Simulation summary

When unstrained ZnSe (zincblende, F-43m) is measured, the band gap is 2.7 eV (298 K). We ran GW (G0W0 from PBE) on zinc-blende ZnSe (F-43m) (+2% biaxial strain in the (001) plane, other dimensions held) and found that its theoretical smallest direct gap is 2.112 eV.
When trigonal Pb<sub>2</sub>GeS<sub>3</sub> (P-3m1) is calculated with AM05 (remark: doubtful: the gap is so narrow that the bands may be crossed or inverted), the theoretical smallest direct gap is 0.061 eV.
Experiment gives unstrained AlAs (zinc blende, F-43m) a smallest direct gap of 2.9 eV (photoresponse of surface barrier contact). We ran r²SCAN+rVV10 on WZ AlAs (ε_[1-100] = +1.5%, uniaxial) and found that its theoretical smallest direct gap is 2.126 eV.
When tetragonal CdSnO<sub>2</sub> (P4/nmm) (3 GPa) is calculated with WC, the theoretical smallest direct gap is 1.288 eV.
In the lab, unstrained SiC (cubic, F-43m) shows a smallest direct gap of 6.0 eV (300 K). We ran HSE06@PBE on orthorhombic SiC (Amm2) ((001) biaxial strain, ε = +2%) and found that its theoretical smallest direct gap is 1.062 eV.
As measured, unstrained HfO2 (phase not stated) has a smallest direct gap of 5.9 eV. We ran HSE06@PBE on anatase HfO2 (I41/amd) (-1% biaxial strain in the (001) plane) and found that its theoretical smallest direct gap is 6.695 eV.
We ran rev-vdW-DF2 on orthorhombic NaAuSe (Cmme) and found that its theoretical smallest direct gap is 2.049 eV.
When tetragonal Hf<sub>3</sub>ZrO<sub>8</sub> (P-42m) (ε_[001] = -2%, uniaxial) is calculated with PBE, the theoretical smallest direct gap is 4.347 eV.
When cubic BaSrSnTiO<sub>6</sub> (F-43m) (5 GPa) is calculated with r²SCAN+rVV10, the theoretical smallest direct gap is 3.717 eV.
When Lu2Si3N4O3 (P-421m) is calculated with r2SCAN, the theoretical smallest direct gap is 3.794 eV.
When trigonal Cd<sub>2</sub>SSe (P3m1) (ε_[0001] = +0.75%, uniaxial) is calculated with HSE06@PBE, the theoretical smallest direct gap is 1.444 eV.
When rhombohedral LaCr<sub>2</sub>BO<sub>6</sub> (R32) (strained +2.25% in shear between [1-100] and [0001]) is calculated with PBE, the theoretical smallest direct gap is 1.337 eV.
When monoclinic BeCd<sub>4</sub>Se<sub>2</sub>Te<sub>3</sub> (Cm) (ε_[001] = +2%, uniaxial) is calculated with PBEsol, the theoretical smallest direct gap is 0.572 eV.
When trigonal Zn<sub>4</sub>GeSiO<sub>8</sub> (P3m1) is calculated with PBEsol, the theoretical smallest direct gap is 1.878 eV.
We ran PBE on orthorhombic Ge<sub>3</sub>Si<sub>3</sub>N<sub>8</sub> (Imm2) and found that its theoretical smallest direct gap is 2.103 eV.
As measured, AlSb (F-43m) has a smallest direct gap of 2.22 eV. We ran HSE06@PBE on wurtzite AlSb and found that its theoretical smallest direct gap is 1.597 eV.